| crystal | symmetry | system | theory | remark | result | experimental value |
|---|---|---|---|---|---|---|
| ordered Mg₀.₅Cd₀.₅Te | Pm | - | r2SCAN+rVV10 | - | high-frequency edge of the phonon DOS 295 cm^-1; highest zone-centre LO frequency 283 cm^-1; average phonon wavenumber 128 cm^-1; Debye temperature from the mean phonon frequency 246 K; maximum phonon gap 43 cm^-1; zero-point vibrational energy 23.9 meV per atom | - |
| CaMgNiF6 | P-31c | - | r2SCAN+U and HSE06 | - | high-frequency dielectric constant ε∞ 2.07; ε_ionic 3.57; refractive index 1.44; double refraction 0.018; normal-incidence reflectance below the band gap 0.032; electronic contribution to the polarizability 7.10 Å³ per formula unit | - |
| V₂NiO₆ | C2/c | - | r2SCAN+U | - | linear strain along a (%) per 1% increase in volume 0.26; relative change in lattice constant b (%) for a volume expansion of 1% 0.44; percentage change in lattice constant c for a volume change of 1% 0.27 | - |
| 6H-ZnSe | P6₃mc | free carriers (electrons) | r2SCAN + spin-orbit coupling | - | thermoelectric power (TEP) at 600 K with doping of 1e+18 per cubic centimetre -321 μV K⁻¹; thermoelectric power (TEP) at 600 K with doping of 1e+19 per cubic centimetre -145 μV K⁻¹; thermoelectric power (TEP) at 600 K with doping of 1e+20 per cubic centimetre -40 μV K⁻¹ | - |
| zircon-type VNdO₄ | - | - | DFT (r2SCAN) | - | highest polar LO phonon frequency 955 cm^-1 | - |
| Cu2InAlS4 | I-4 | - | DFT (r2SCAN) | signs depend on the cell's orientation | linear electrooptic coefficient r51 (ionic term) -0.08 pm/V; linear electrooptic coefficient r13 (ionic term) -0.15 pm/V; linear electrooptic coefficient r41 (ionic term) 1.22 pm/V; linear electrooptic coefficient r63 (ionic term) 1.16 pm/V | - |
| Bi₁₂SiO₂₀ | I23 | - | DFT (r2SCAN) | signs depend on the cell's orientation | piezoelectric polarisation per unit strain, e14 -0.70 C/m2 | piezoelectric coefficient e14 = 1 C/m² (cubic, single crystal) |
| PbNi3(P2O7)2 | P21/c | - | r2SCAN+U and HSE06 | - | εs 10.5 | - |
| Tl₆SI₄ | P4/mnc | - | r2SCAN+rVV10 | - | Tl phonon band center 44 cm^-1; S phonon band center 168 cm^-1; I phonon band center 62 cm^-1 | - |
| CuYCaSe₃ | Cmcm | - | HSE06 + spin-orbit coupling | - | thermopower of the undoped material at 900 K assuming DOS-proportional scattering -418 μV K⁻¹ | - |
| CsCaCO₃F | P6̄2m | - | DFT (r2SCAN) | - | average volume per atom 16.2 A^3/atom | volume = 16.19 Å³/atom (293 K, diffraction) |
| SnAg₂BaS₄ | I222 | - | DFT (r2SCAN) | - | longitudinal piezoelectric e constant maximised over direction 0.04 C/m2; maximum longitudinal piezoelectric coefficient d33* 1.3 pC/N; largest shear piezoelectric modulus d 6.6 pC/N; absolute value of the hydrostatic piezoelectric charge coefficient 0.0 pC/N; effective g33 along the optimum direction 11.9 mV m/N; highest thickness coupling coefficient k_t² 0.0 % | - |
| CaGe₂O₅ | P1̄ | at 300 K | DFT (r2SCAN) | - | cubic anharmonic force as a percentage of the harmonic force at classical thermal displacements 14; four-phonon scattering as a percentage of all scattering of heat-carrying phonons 6; wave-like tunneling share of κL in percent 7 | - |
| IrSnGaS₂ | Cm | - | DFT (r2SCAN) | signs depend on the cell's orientation | piezoelectric polarisation per unit strain, e31 -0.08 C/m2; piezoelectric polarisation per unit strain, e32 0.10 C/m2; piezoelectric polarisation per unit strain, e33 -0.21 C/m2; piezoelectric polarisation per unit strain, e35 -0.14 C/m2 | - |
| stannite ZnCu₂SiTe₄ | - | - | DFT (r2SCAN) | - | per-axis u_rms of Te at T = 0 K 3.9 pm; per-axis u_rms of Te at T = 300 K 9.9 pm | - |
| InBiS | C2/m | at 600 K | r2SCAN+rVV10 | - | frequency below which phonons contribute 50% of κL 27 cm^-1; frequency below which phonons contribute 90% of κL 84 cm^-1 | - |